DFT results

Li4Ca3O5 in R-3m, #166 by BEEF-vdW -> average volume per atom 11.4 Å^3/atom
Sc5TaN6 in C2/m, #12 by r2SCAN -> average volume per atom 11.1 Å^3/atom
K2La2Bi2O in I4/mmm, #139 by r²SCAN+rVV10 -> average volume per atom 33.5 Å^3/atom
CeTiSb in P4/nmm, #129 by r²SCAN+rVV10 -> average volume per atom 25.1 Å^3/atom
MgTeO4 in Cmmm, #65 by r2SCAN -> average volume per atom 11.1 Å^3/atom
Rb2SnTeO6 in R3 by r2SCAN -> average volume per atom 16.7 Å^3/atom
Li3AlTe3 in C222_1, #20 by r²SCAN+rVV10 -> average volume per atom 26.7 Å^3/atom
PrPdSn in P-62m, #189 by r2SCAN -> average volume per atom 23.4 Å^3/atom [observed: PrPdSn (Pnma): volume 23.26 Å³/atom (diffraction)]
tetragonal Nb4N3 by r2SCAN -> average volume per atom 11.9 Å^3/atom
Lu2CdSe4 in P2/c by r²SCAN+rVV10 -> average volume per atom 26.6 Å^3/atom
EuSF in P4/nmm by r2SCAN -> average volume per atom 17.7 Å^3/atom
ZrPtGa in Pnma, #62 by r2SCAN -> average volume per atom 17.2 Å^3/atom
Zn4B6O12Te in I-43m by r2SCAN -> average volume per atom 10.1 Å^3/atom
TaVO5 in Pnma by r2SCAN -> average volume per atom 16.4 Å^3/atom [observed: volume 16.19 Å³/atom (diffraction)]
Lu2Ni2I in P6_3/mmc, #194 by r²SCAN+rVV10 -> average volume per atom 21.7 Å^3/atom
LaNi4Cd in P6_3mc, #186 by r2SCAN -> average volume per atom 15.2 Å^3/atom
Rb2BeGeO4 in I-4, #82 by r2SCAN -> average volume per atom 14.3 Å^3/atom
Pt2NiAl in I4/mmm by r2SCAN -> average volume per atom 13.6 Å^3/atom
Tl2PdSe2 in Pbam by HSE06+D3 -> average volume per atom 24.4 Å^3/atom
TbCoC2 in Amm2, #38 by r2SCAN -> average volume per atom 12.0 Å^3/atom
Cs3MgCl5 in I4/mcm, #140 by r2SCAN -> average volume per atom 35.4 Å^3/atom
CaTb2Mg2Ni3 in Cm, #8 by r2SCAN -> average volume per atom 21.7 Å^3/atom
U2V2O11 in C2/m by r²SCAN+rVV10 -> average volume per atom 12.6 Å^3/atom [observed: U2V2O11 (P21/c): volume 15.70 Å³/atom (diffraction)]
Ba3Tb8CdPd4O20 in P4/n, #85 by r2SCAN -> average volume per atom 13.9 Å^3/atom